DFT results

- Pb3S2Se [P-3m1], neutral S-on-Se antisite, 36-atom cell: HSE06@PBE calculated widest band gap in the vicinity of the Fermi level 0.620 eV, calculated HOMO-LUMO energy gap ΔEHL 0.620 eV
- ordered Hf0.5Zr0.5O2 [Pmn21], neutral hafnium antisite on the zirconium site (HfZr), simulation box of 24 atoms: DFT-PBEsol calculated widest band gap in the vicinity of the Fermi level 3.785 eV, calculated HOMO-LUMO energy gap ΔEHL 3.785 eV
- beta-HgS [F-43m]: HSE06+D3(BJ) calculated widest band gap in the vicinity of the Fermi level 0.528 eV, calculated HOMO-LUMO energy gap ΔEHL 0.528 eV [experiment: HgS (F-43m): optical gap = 0.54 eV (film, absorption edge from transmission and reflection)]
- SiO2 [C2]: B3LYP calculated widest band gap in the vicinity of the Fermi level 7.701 eV, calculated HOMO-LUMO energy gap ΔEHL 7.701 eV [experiment: SiO2 (P3221): optical gap = 8.5 eV (the onset of absorption, not the exciton's peak, at 80 K, by optical absorption, on a single crystal)]